Q: What does GGA-PBEsol give for zinc-blende BP in F-43m (-1.2% uniaxial strain along [111])?
A: The lattice constant a is 4.506 Å, the density is 3.034 g/cm³, the mean distance to the nearest neighbour is 1.941 Å, the shortest distance from B to its first shell of neighbours is 1.941 Å, the longest distance from B to its first shell of neighbours is 1.955 Å and the mean transverse strain is 0.120 %.
Measurements on unstrained BP (cubic, F-43m) find a density of 2.9 g/cm³ (298 K). Measurements on unstrained BP (zinc blende, F-43m) find a = 4.538 Å (single crystal, 100 K, single-crystal XRD).